r²SCAN predicts that B2 LiPd (+3% (111) biaxial strain, out-of-plane dimension fixed) (remark: without LO-TO splitting) has a highest zone-center phonon frequency of 369 cm-1.

HSE gives NaMgIrH₆ (F4̄3m) a computed band gap of 4.7 eV.

HSE predicts that Sc₂Ti₂BiSb (I4mm) has a density of states within about 0.2 eV of the Fermi level of 0.894 states/eV per atom.

GGA-PBEsol predicts that ordered Mg₀.₅Cd₀.₂₅Zn₀.₂₅O (R3̄m) has a shear modulus (Hill average) of 76.34 GPa, a Young's modulus (Hill average) of 197.8 GPa, an elastic constant C11 of 271.7 GPa, an elastic constant C12 of 106.4 GPa and an elastic constant C13 of 98.75 GPa.

PET-OMAD-S (machine-learned potential) predicts that Sc₂PSe (P4/mmm) (remark: without LO-TO splitting) has a highest zone-center phonon frequency of 315 cm-1.

GGA-PBEsol gives ordered AlP₀.₄As₀.₆ (C2) a volume of 22 Å³/atom.

HSE predicts that BaSbO3 (R-3) (on the lattice of BaBiO3) (remark: without LO-TO splitting) has a highest zone-center phonon frequency of 584 cm-1. In experiments on unstrained BaSbO3 (breathing-distorted cubic perovskite, Fm-3m), the highest zone-centre phonon is 672 cm⁻¹ (powder, Raman scattering).

r²SCAN gives ordered Ge₀.₆₂₅Si₀.₃₇₅ (Amm2) a volume of 22 Å³/atom.

GGA-PBEsol predicts that rubidium iodate (R3m) (cell parameters taken from CsIO₃) has a static dielectric constant of 10.

HSE gives ordered Ac₂Se₁.₅S₀.₅Te (Cm) a formation energy of -2.2 eV/atom.

r²SCAN predicts that RbSnInF6 (P1) (remark: doubtful) has a formation energy of -2.7 eV/atom.

HSE03 predicts that Ga₂BSb₃ (P3m1) has a computed band gap of 0.0 eV.

HSE predicts that Ta8Si3Ge (P422) has a computed band gap of 0.0 eV.

SCAN+rVV10 gives CaIrO3-type magnesium metasilicate (-2% uniaxial strain parallel to [010]) an energy relative to the unstrained cell of 4.525 meV/atom and a uniaxial stress, positive in tension of -8.616 GPa.

PET-MAD-S 1.6+D3(BJ) (machine-learned potential) predicts that MgCu₂GeSeTe₃ (Cm) (cell parameters taken from MgCu₂SiSeTe₃) (remark: without LO-TO splitting) has a highest zone-center phonon frequency of 295 cm-1.

LDA predicts that Ba₂RhTaO₆ (Fm3̄m) has a volume of 13 Å³/atom.

vdW-DF predicts that MgLu₂IrO₆ (R3̄) has a volume of 12 Å³/atom.

GGA-PBEsol predicts that Ga4In2PSb5 (P3m1) (+1.2% biaxial strain in the (11-20) plane) has a computed band gap of 0.0 eV.

PET-OMat-S (machine-learned potential) gives Sc₃Co₆ZnIn₂ (C2/m) a bulk modulus of 130 GPa.

r²SCAN predicts that ordered NaBeAs₀.₇₅P₀.₂₅ (Imm2) has a mean distance from As to its 3 nearest neighbours of 2.194 Å.

GGA-PBEsol predicts that TiTa₂W (P4/mmm) has a computed band gap of 0.0 eV.

r²SCAN predicts that Zr2As (I4/mmm) (-1% uniaxial strain along [001]) has a density of states within about 0.2 eV of the Fermi level of 0.574 states/eV per atom, an energy relative to the unstrained cell of 1.183 meV/atom and a uniaxial stress, positive in tension of -2.092 GPa.

TM gives KGaSnS4 (I-4) (+1.5% biaxial strain in the (001) plane, other dimensions held) an energy relative to the unstrained cell of 1.721 meV/atom and a mean in-plane stress, positive in tension of 0.826 GPa.

r²SCAN gives Ti₄WRu₃ (P4/mmm) a lattice constant a of 3.077 Å, a lattice constant c of 12.50 Å, a density of 9.522 g/cm³ and a mean distance to the nearest neighbour of 2.667 Å.